r2SCAN run on TiSi3C4 (space group Pmm2), -0.5% biaxial strain in the (001) plane finished: static εr = 13.7
AM05 run on InGaSTe (space group Pm), +2% biaxial strain in the (001) plane, other dimensions held finished: calculated VBM–CBM gap = 0.95 eV
r2SCAN run on LuBiO3 (space group R-3), at 2 GPa finished: atomic volume = 14.5 Å³ per atom
HSE06 run on C₂CsCu (space group P4₂/mmc) (remark: doubtful: it includes the strain energy of another functional's geometry) finished: E_form = 0.23 eV/atom
r2SCAN run on Al₂GaN₄Y (space group Pmm2) finished: calculated minimum direct band gap = 2.960 eV
r2SCAN-L run on Heusler CrFe₂Ga (space group Fm3̄m) finished: calculated VBM–CBM gap = 0.00 eV
r2SCAN run on AgCuGa₂O₄ (space group P6̄m2), -2.4% biaxial strain in the (0001) plane finished: atomic volume = 11.0 Å³ per atom
PET-OMat-S (machine-learned potential) run on ordered Mg₀.₅Cd₀.₅Sc (space group P4/mmm) finished: bulk modulus B0 = 56 GPa
RPA@r2SCAN run on AuBa₂P (space group Fm3̄m) finished: E_form = -1.03 eV/atom
rev-vdW-DF2 run on YOsGe3 (space group I4mm) finished: stiffness matrix element C33 = 156.4 GPa, stiffness matrix element C44 = 29.04 GPa, isotropic Poisson ratio (VRH) = 0.336, polycrystalline longitudinal elastic wave velocity vl = 4.281 km/s, polycrystalline transverse sound velocity = 2.128 km/s, Debye temperature from elastic wave velocities = 262.9 K
PBEsol run on CdKNaSn (space group F4̄3m) finished: bulk modulus B0 = 25 GPa
HSE06 run on ClF₂K (space group P6₃/mmc) finished: calculated VBM–CBM gap = 5.27 eV
r2SCAN run on Ba2Mg (space group I4/mmm), on the lattice of Ba2Al finished: density of states within about 0.2 eV of the Fermi energy = 1.141 states/eV per atom, Fermi-surface average of vF = 3.673 10⁵ m/s
PBEsol run on Rb2Zn2OSe2 (space group C2/m) finished: average electron effective mass = 0.21 m_0
LDA run on ordered HgSe₀.₇₅Te₀.₂₅ (space group Amm2) finished: calculated VBM–CBM gap = 0.00 eV
PBEsol run on CoSi₂Zr₂ (space group C2/m), +1.6% uniaxial strain along [010], other dimensions held finished: density of states within about 0.2 eV of the Fermi energy = 0.708 states/eV per atom, E_strain = 3.194 meV atom⁻¹, σ (uniaxial, tension positive) = 4.103 GPa
PBEsol run on BaMg₂O₃ (space group Immm), -2.25% biaxial strain in the (010) plane, other dimensions held finished: mean nearest-neighbour distance = 2.112 angstrom, shortest Mg–X distance (X in the first shell) = 1.975 angstrom, longest Mg–neighbour distance in the first coordination sphere = 2.103 angstrom
HSE06 run on Al6Si5 (space group R-3c) finished: calculated minimum direct band gap = 1.378 eV
SCAN run on CGe₄Sn (space group P3m1) finished: calculated VBM–CBM gap = 0.00 eV
PBEsol run on Ni₂V₃ (space group I4/mmm) (remark: without LO-TO splitting) finished: maximum zone-center phonon frequency (no LO-TO splitting) = 315 cm-1
BLYP run on PbRh₁₀Sn (space group C2/m) finished: atomic volume = 16.4 Å³ per atom
r2SCAN run on CaNO₂Sb (space group Ima2) finished: average electron effective mass = 0.43 m_0
evGW0@r2SCAN run on Sr6SnGeNF (space group F-43m) finished: calculated minimum direct band gap = 0.425 eV
PBEsol run on AsB₄PSb₂ (space group Pmm2), at 6 GPa (remark: doubtful: the gap is so narrow that the bands may be crossed or inverted) finished: calculated minimum direct band gap = 0.120 eV
HSE06 run on ordered K₀.₅Li₀.₅F (space group R3̄m) (remark: doubtful: it includes the strain energy of another functional's geometry) finished: E_form = -2.76 eV/atom
HSE06 run on CoKSe₂ (space group R3m) finished: calculated VBM–CBM gap = 1.48 eV
PBEsol run on AlGaMgSSeTe₂ (space group P1), +0.5% biaxial strain in the (010) plane finished: calculated minimum direct band gap = 1.909 eV
HSE06 run on Al₂As₃In₂P (space group Cm) finished: E_form = -0.49 eV/atom
HSE12s run on ordered Mg₀.₅Zn₀.₅O (space group I4₁/amd), -0.8% uniaxial strain along [001] finished: calculated minimum direct band gap = 5.304 eV [lab value: Mg0.5Zn0.5O (alloy, P63mc): band gap = 4.5 eV (film)]
PET-OMAD-S (machine-learned potential) run on Ag₂SrZn₂Zr (space group P3̄m1) finished: bulk modulus B0 = 59 GPa
WC run on NV₂Zr (space group P4/nmm), on the lattice of ZrTa2N finished: density of states within about 0.2 eV of the Fermi energy = 1.000 states/eV per atom
MS0 run on CsYSe2 (space group P-3m1) finished: calculated VBM–CBM gap = 2.53 eV